Computed values

HLE17 run on Al4Fe7Sn (P-3m1) finished: net magnetic moment = 1.35 μB/atom
r²SCAN+SOC run on CoIn (Pm-3m) finished: net magnetic moment = 0.39 μB/atom
DFT (r2SCAN) run on BaEuIrZn6 (P3m1) finished: net magnetic moment = 0.80 μB/atom
PBEsol+SOC run on TaRuFe2 (P4/mmm) finished: net magnetic moment = 0.62 μB/atom
DFT (LDA) run on CoMn (Pm-3m), +4.5% uniaxial strain along [001] finished: net magnetic moment = 1.94 μB/atom
PBE0 run on CuFeO4Sr2 (C2/m), at 1.5 GPa finished: net magnetic moment = 0.00 μB/atom
DFT (r2SCAN) run on Co2Pd3 (C2/m) finished: net magnetic moment = 0.99 μB/atom
hybrid DFT (HSE06) run on CoMn2Sn (F-43m) finished: net magnetic moment = 2.25 μB/atom; vs expt.: saturation moment per atom = 0.745 μB (polycrystal, 5 K, SQUID)
r²SCAN+rVV10 run on CoC4N2H4Br2 (Cmmm) finished: net magnetic moment = 0.23 μB/atom
DFT-PBEsol run on InMnPt6 (P4/mmm) finished: net magnetic moment = 0.51 μB/atom
hybrid DFT (HSE06) run on Cu2Fe3Ir3 (Cmmm), -3.6% biaxial strain in the (001) plane finished: net magnetic moment = 1.57 μB/atom
DFT (r2SCAN) run on MnNiRhTa (I-4m2), +1.5% uniaxial strain along [001] finished: net magnetic moment = 0.00 μB/atom
DFT (r2SCAN) run on CoPd7B4 (Amm2) finished: net magnetic moment = 0.10 μB/atom
BEEF-vdW run on CrMoPt6 (P4/mmm), +1% biaxial strain in the (100) plane finished: net magnetic moment = 0.55 μB/atom
DFT-PBEsol run on Fe8MnPdPt2 (Amm2) (remark: not the ground state) finished: net magnetic moment = 2.09 μB/atom
DFT (r2SCAN) run on RbNiF3 (Pm-3m), on the lattice of KNiF3 finished: net magnetic moment = 0.00 μB/atom; vs expt.: unstrained RbNiF3 (6H, P63/mmc): saturation moment per atom = 0.152 μB
DFT (r2SCAN) run on B2Fe5Si (I4/mcm), +0.8% uniaxial strain along [100] finished: net magnetic moment = 1.41 μB/atom; vs expt.: unstrained B2Fe5Si (tetragonal Cr5B3 type, I4/mcm): saturation moment per atom = 1.133 μB (ceramic, 5 K, SQUID magnetometry)
hybrid DFT (HSE06) run on CoGeMn (P6_3/mmc), -2.25% uniaxial strain along [11-20] finished: net magnetic moment = 1.56 μB/atom; vs expt.: CoGeMn (hexagonal Ni2In-type, P63/mmc): saturation moment per atom = 0.9267 μB (literature measurement)
PBEsol+U run on spinel GeNi2O4, -1.5% uniaxial strain along [110] finished: net magnetic moment = 0.57 μB/atom
PBEsol+SOC run on KNaLiNiO2 (I-4m2) finished: net magnetic moment = 0.17 μB/atom
hybrid DFT (HSE06) run on Ca2Fe2N3Na (Cc) finished: net magnetic moment = 0.00 μB/atom
v2-sregTM run on CoFeNi (P3m1), on the lattice of RuCoNi finished: net magnetic moment = 1.71 μB/atom; vs expt.: unstrained Fe0.333Co0.333Ni0.333 (alloy, Fm-3m): saturation moment per atom = 1.702 μB (5 K, SQUID magnetometry)
r²SCAN+SOC run on CuN2Ni7 (P4/mmm) finished: net magnetic moment = 0.31 μB/atom
rev-vdW-DF2 run on F2NiS2 (C2/m) finished: net magnetic moment = 0.35 μB/atom